- N2O3 (nitrous anhydride) in P21/m, No. 11: r²SCAN+D4 volume per atom 15 Å³ per atom [measured: N2O3 (P212121): volume 14.18 Å³/atom (diffraction)]